Simulation summary

At the LDA level, ordered HgSe<sub>0.75</sub>Te<sub>0.25</sub> (Pmm2) shows a bulk modulus of 54 GPa. At the SevenNet-0+D3(BJ) (machine-learned potential) level, KScSn<sub>2</sub>O<sub>6</sub> (Amm2) shows a bulk modulus of 120 GPa. According to GGA-PBEsol, NbP (I41md) has a bulk modulus of 203 GPa. As measured, NbP (I41md) has a bulk modulus of 207 GPa (synchrotron XRD in a diamond anvil cell). At the GGA-PBE level, CaCdAsCl (P-6m2) shows a bulk modulus of 38 GPa. At the GGA-PBEsol level, carborundum (SiC) (Imm2) shows a bulk modulus of 199 GPa. Experimentally, SiC (β (cubic), F-43m) has a bulk modulus of 224 GPa. At the LDA level, digallium trisulfide (Ga<sub>2</sub>S<sub>3</sub>) (P-3m1) shows a bulk modulus of 50 GPa. Measurements on Ga2S3 (Cc) find a bulk modulus of 49 GPa (powder, high-pressure X-ray diffraction data of Lai et al.). At the PET-OMAD-S (machine-learned potential) level, ordered CdSe<sub>0.2</sub>Te<sub>0.8</sub> (R3m) shows a bulk modulus of 41 GPa. According to GGA-PBEsol, HfNbN<sub>2</sub> (P-6m2) has a bulk modulus of 306 GPa. At the LDA level, Al<sub>3</sub>PAs<sub>2</sub> (I-4m2) shows a bulk modulus of 79 GPa. According to GGA-PBE, B2 HfPt has a bulk modulus of 186 GPa. According to SevenNet-l3i5 (machine-learned potential), NbCo<sub>2</sub>NiSi<sub>2</sub> (Pmn2<sub>1</sub>) has a bulk modulus of 210 GPa. According to Stillinger-Weber (force field), HgCdSeTe (R3m) has a bulk modulus of 47 GPa. According to Vashishta (force field), alpha-cristobalite SiO2 (P41212) has a bulk modulus of 23 GPa. Measurements on it find a bulk modulus of 11.5 GPa (α-cristobalite (cristobalite I)). According to PET-OMAD-S (machine-learned potential), AuGaTe<sub>2</sub> (R-3m) has a bulk modulus of 76 GPa. According to vdW-DF-cx, rock-salt SnS (Fm-3m) (on the lattice of SnSe) has a bulk modulus of 36 GPa. In experiments on SnS (Pnma), the bulk modulus is 36.6 GPa (synchrotron powder XRD under pressure). At the MACE-MPA-0+D3(BJ) (machine-learned potential) level, Cs2GeI6 (Fm-3m) shows a bulk modulus of 12 GPa.